DFT results

RhK4O5 in I4
functional: r2SCAN+rVV10
highest spin magnetic moment among all atomic sites: 1.254 μ_B

Ni4Ti4Ge3Si in Pm, Au substituting for Ni (site 1 of 4), 1 in 8
functional: hybrid DFT (HSE06)
density of electronic states g(E) within roughly 0.4 eV on either side of the Fermi level: 0.373 states/eV per atom

GeSe2 in I-42d, Ag substituting for Ge, 1 in 10
functional: hybrid DFT (HSE06)
remark: doubtful: it includes the strain energy of another functional's geometry
energy of substitution: 3.52 eV

AlInAsSb in P3m1, neutral In antisite on the As site, 36-atom cell
functional: AM05
remark: doubtful
total magnetization of the cell: 0.248 μ_B
highest spin magnetic moment among all atomic sites: 0.031 μ_B

CrRbCl3 in C2/c, (1 0 0) surface, 12.0 Å film
functional: hybrid DFT (HSE06)
remark: not the ground state
highest spin magnetic moment among all atomic sites: 3.610 μ_B

Bi2Ge3O9 in P63/m, In substituting for Ge, 1 in 6
functional: DFT (r2SCAN)
cell parameter along the c axis: 10.13 Å
average distance from the dopant site to its 4 nearest neighbors: 2.077 Å
relative change in volume per atom: -0.304 %

GaZnIr2 in P4/mmm, (1 1 0) surface, 6.4 Å film
functional: vdW-DF-C09
WF: 5.00 eV

InCuSrS3 in P21/m
functional: SevenNet-0 (machine-learned potential)
incompressibility: 50 GPa

InMgLiO3 in Imm2, Cl substituting for O (site 3 of 3), 1 in 15
functional: DFT (r2SCAN)
a: 3.125 Å
unit-cell edge length b: 4.409 Å
cell parameter along the c axis: 9.538 Å
average distance from the dopant site to its 6 nearest neighbors: 2.485 Å
relative change in volume per atom: 7.129 %

Ca2Ru3O8 in P1, F substituting for O (site 7 of 8), 1 in 16
functional: DFT (PBEsol)
remark: doubtful
energy of substitution: -0.56 eV

Zn4HgSeTe4 in R3m, Sb substituting for Hg, 1 in 4
functional: hybrid DFT (HSE06)
energy of substitution: 2.06 eV

TiCl2 in Fmm2, Nb substituting for Ti, 1 in 12
functional: rev-vdW-DF2
energy of substitution: 2.00 eV

Ag2YSi2 in I4/mmm
functional: vdW-DF2
density of electronic states g(E) within roughly 0.4 eV on either side of the Fermi level: 0.244 states/eV per atom

In2AgMnS4 in I-42m
functional: DFT (PBEsol)
density of electronic states g(E) within roughly 0.4 eV on either side of the Fermi level: 0.307 states/eV per atom
spin polarization around the Fermi energy: -57.48 %
highest spin magnetic moment among all atomic sites: 3.717 μ_B

Al2PdFe2B2 in Cmmm, neutral B vacancy, 35-atom cell
functional: DFT (r2SCAN)
remark: doubtful
total magnetization of the cell: 12.45 μ_B

YSc2Ga3N6 in C2/m, neutral Ga vacancy (site 1 of 2), 36-atom cell
functional: DFT (r2SCAN)
remark: doubtful: the moment doesn't fit the electron count, so bands are partly filled on this k-mesh
total magnetization of the cell: 2.755 μ_B
highest spin magnetic moment among all atomic sites: 0.379 μ_B

La2GeI2 in R-3m, free-standing 2D crystal, 1 layer
functional: rVV10
electron effective mass: 0.25 m_e

Nb2Li2Se3S in P3m1
functional: MACE-MPA-0 (machine-learned potential)
incompressibility: 69 GPa

Ga6Ag5Mg in C2/m
functional: HISS
calculated bandgap: 0.00 eV

pyrite-type FeTe2, (0 0 1) surface, 12.4 Å film
functional: HISS
calculated bandgap: 1.71 eV
measured: bulk FeTe2 (Pnnm): band gap 0.35 eV (electrical transport)

Mo2V3Ti2 in C2/m
functional: rMS-RPBEl
density of electronic states g(E) within roughly 0.4 eV on either side of the Fermi level: 1.368 states/eV per atom

YbCs2BrCl3 in Immm
functional: hybrid DFT (HSE06)
V/N: 37.6 A^3/atom

CuAuY2Si2 in P-6m2, (11-20) surface, 8.3 Å film
functional: DFT (r2SCAN)
WF: 3.85 eV

Ti5Mo3 in P4/mmm, (110) surface, 9.0 Å film
functional: EAM (force field)
surface energy per unit area: 1.61 J/m²